Calculated properties

GGA-PBEsol run on VZr4C3N2 [No. 166] finished: lattice parameter a = 3.209 angstrom, cell length c = 38.92 angstrom, density = 6.886 g cm⁻³, mean NN distance = 2.245 angstrom
rVV10 run on C18H10Cl2 [P-1], at 6 GPa (remark: doubtful: the cell isn't fully relaxed) finished: harmonic mean of the directional hole effective masses = 1.797 m_e
GGA-PBEsol run on GaMn3 [No. 194], pressurized to 4 GPa (remark: not the ground state) finished: V/N = 11 Å3/atom
SG4 run on Ca2Au5Al2 [P4/mmm], +1% biaxial strain in the (100) plane, other dimensions held (remark: doubtful) finished: density of states within about 0.2 eV of the Fermi energy = 0.416 states/eV per atom
RS-DDH run on C26H16O2 [No. 13] finished: calculated direct band gap = 4.261 eV
r²SCAN run on TiW2Mo4Al [R-3m], R-3m order with 100% unlike pairs finished: calculated E_gap = 0.0 eV
rVV10 run on C22H10Cl4N2 [No. 2], pressurized to 3 GPa finished: V/N = 11 Å3/atom [measured: C22H10Cl4N2 (P-1) at ambient pressure: volume 12.57 Å³/atom (174 K, diffraction)]
MVS run on C10H10O4Se2 [No. 2] finished: calculated direct band gap = 3.464 eV